Calculated properties

crystal; symmetry; theory; result; experiment
V₄Cr₃Fe₂; P3̄m1; DFT (r2SCAN); "mean Bader charge (V) 0.59 e; mean Bader charge (Cr) -0.19 e; mean Bader charge (Fe) -0.91 e"; -
SrLa₂ZnO₅; I4/mcm; DFT (r2SCAN); "gap slope with pressure -9.3 meV/GPa; calculated gap slope with log volume 1.06 eV; calculated least direct gap slope with log volume 0.26 eV; hydrostatic bulk modulus 114 GPa"; -
La₂PtAu₃Sn₄; P4̄m2; DFT (r2SCAN); "absorption of a small sphere in water (400 to 700 nm) 17 μm²/μm³; absorption of a small sphere in water (700 to 1350 nm) 6.0 μm²/μm³"; -
AgPd₂Se₄; Fd3̄m; DFT (r2SCAN); volume 22.2 Å³ per atom; -
PbCe₄S₈; C2/m; hybrid DFT (HSE06); sizes of the largest moments within atomic spheres (Ce) 0.97 μB; -
Sc₆Co₇Al₁₆; Fm3̄m; DFT (r2SCAN); electrons outside the atoms per formula unit 0.02; -
HoNi2Si2; I4/mmm; DFT (r2SCAN); volume 14.6 Å³ per atom; volume 14.77 Å³/atom (diffraction)
KScCu₂P₂; P3̄m1; hybrid DFT (HSE06); calculated band gap 0.00 eV; -
LaCo2SiP; I4mm; DFT (r2SCAN); "reflectance (450 nm) 40 %; reflectance (550 nm) 41 %; reflectance (633 nm) 45 %; reflectance (650 nm) 46 %"; -
Nb₃Si(PO₄)₆; R3; hybrid DFT (HSE06); sizes of the largest moments within atomic spheres (Nb) 0.48 μB; -
C₁₇H₁₅NO₄; P1; r2SCAN+rVV10; "electron density of states mass 6.3 m_e; effective density of conduction states at 300 K 4e+20 per cm³; distance to the next conduction band 0.72 eV; hole mass 16 m_e; hole density of states mass 13 m_e; effective density of valence states at 300 K 1.1e+21 per cm³"; -
LiSn(NH₂)₃; P2₁/c; r2SCAN+rVV10; elastic constant (C46) -2.8 GPa; -
Ca3Zn4; Cmcm; DFT (r2SCAN); volume 23.5 Å³ per atom; -
C₁₆H₁₃N₃O₂; P1̄; r2SCAN+rVV10 shifted to the HSE06 gap; "onset of direct absorption at 1 per μm 2.85 eV; calculated onset above band gap 0.05 eV; onset of direct absorption at 10 per μm 3.62 eV; direct absorption at 589 nm 0.00 per μm; efficiency of an ideal solar cell 0.5 μm thick by direct absorption 4.3 %"; -
K6Cl5F; C2/m; r2SCAN+rVV10; "electron density of states mass 0.47 m_e; effective density of conduction states at 300 K 8e+18 per cm³; distance to the next conduction band 1.93 eV; hole mass 4.9 m_e; hole density of states mass 6.7 m_e; effective density of valence states at 300 K 4.4e+20 per cm³"; -
Ca₂AsAt; R3̄m; hybrid DFT (HSE06); calculated band gap 2.28 eV; -